First-principles data

Calculations on Te on the I site (TeI) in zirconium(III) iodide (ZrI3) [P63/mcm] (16.7% Te-doped) with HSE06+D3(BJ) yield a calculated max. energy gap near EF of 0.305 eV and a calculated E_LUMO − E_HOMO of 0.000 eV. With HSE, we obtain for a neutral Cu-on-Zn antisite defect (CuZn) in ZnCu2I4 [P-42m] (simulation box of 28 atoms) a calculated max. energy gap near EF of 2.714 eV and a calculated E_LUMO − E_HOMO of 0.000 eV. In the lab, ZnCu2I4 (I-42m) shows a band gap of 3.1 eV (film, optical absorption). Calculations on Ag on the Mg site (AgMg) in post-perovskite magnesium metagermanate (on 1 of 6 sublattice sites) with r²SCAN yield a calculated max. energy gap near EF of 1.871 eV and a calculated E_LUMO − E_HOMO of 0.568 eV. As measured, undoped MgGeO3 (Pbca) has an optical gap of 5.68 eV (polycrystal, 295 K, diffuse reflectance). With DD-r2SCANH, we obtain for Si substituting for Ge in ZnInGeN3 [P21] (1 in 6) a calculated max. energy gap near EF of 2.580 eV and a calculated E_LUMO − E_HOMO of 2.580 eV.